First-principles data

We ran DFT (PBEsol) on hollandite-type RbRu4O8 (+2.4% equibiaxial strain in (001)) and found that its calculated band-gap energy is 0.00 eV.
We ran PET-MAD-S 1.6 (machine-learned potential) on TiMo3N4 (space group P-6m2) and found that its V/N is 9.9 Å3/atom.
We ran PET-OMAD-S (machine-learned potential) on hafnium titanium nitride (Hf3Ti5N8) (space group Pmmm) (+1.6% strain applied along the [100] axis) and found that its V/N is 10.3 Å3/atom.
We ran DFT-LDA on LiCNS (space group P63mc) and found that its V/N is 19.0 Å3/atom.
We ran DFT (PBEsol) on TaCoIr (space group Imma) and found that its density is 17.12 g cm⁻³, its nearest-neighbor distance averaged over all atoms is 2.536 angstrom, its unit-cell parameter a is 4.761 angstrom, its b lattice parameter is 5.133 angstrom, its unit-cell edge length c is 6.859 angstrom and its average distance from the Ta site to its 16 nearest neighbors is 2.915 angstrom.
We ran r2SCAN meta-GGA on yttrium scandium aluminum nitride (YSc2Al3N6) (space group Cm) and found that its E_form is -1.59 eV per atom.
When silver nickel fluoride (Ag3NiF6) (space group Fm-3m) is calculated with r2SCAN meta-GGA, the net spin moment is 0.10 μB/atom.
We ran DFT (PBE) on zirconium molybdenum nitride (ZrMoN2) (space group P-3m1) (+2% axial strain along [0001] at fixed cross-section) and found that its calculated band-gap energy is 0.00 eV.
When full-Heusler NbFe2Al (space group Fm-3m) is calculated with r2SCAN meta-GGA, the calculated band-gap energy is 0.62 eV.
We ran MACE-MPA-0+D3(BJ) (machine-learned potential) on MgHgZnTe3 (space group Cm) and found that its lowest zone-centre optic mode frequency (negative when imaginary) is 31.30 1/cm.
We ran DFT (PBE) on cobalt nickel silicide (Co3NiSi8) (space group Cmmm) (-1% strain applied along the [100] axis) and found that its unit-cell parameter a is 7.526 angstrom, its b lattice parameter is 10.80 angstrom, its unit-cell edge length c is 3.794 angstrom, its density is 4.956 g cm⁻³, its nearest-neighbor distance averaged over all atoms is 2.310 angstrom and its shortest Co–X distance (X in the first shell) is 2.301 angstrom.
When VSi2C2Sn (space group P3m1) is calculated with DFT (PBEsol), the V/N is 14.6 Å3/atom.
We ran DFT (PBEsol) on perovskite-type rubidium niobate (space group Amm2) and found that its unit-cell parameter a is 3.982 angstrom, its b lattice parameter is 5.794 angstrom, its unit-cell edge length c is 5.823 angstrom, its density is 5.596 g cm⁻³ and its nearest-neighbor distance averaged over all atoms is 2.079 angstrom. Experiment gives it a = 3.994, b = 5.822, c = 5.865 Å (orthorhombic perovskite, single crystal, 293 K, single-crystal XRD, on the paper's own axes).
We ran HSE06 hybrid DFT on ZrSi3O8 (space group P3) and found that its calculated band-gap energy is 6.75 eV.
When TaWMo2N2 (space group P21/m) (-3% uniaxial strain along [100]) is calculated with rev-vdW-DF2, the DOS within ~0.4 eV of E_F is 0.324 states/eV per atom.
We ran HSE06 hybrid DFT on PTaO4 (space group Cmmm) (+3% strain applied along the [010] axis) and found that its calculated band-gap energy is 0.00 eV.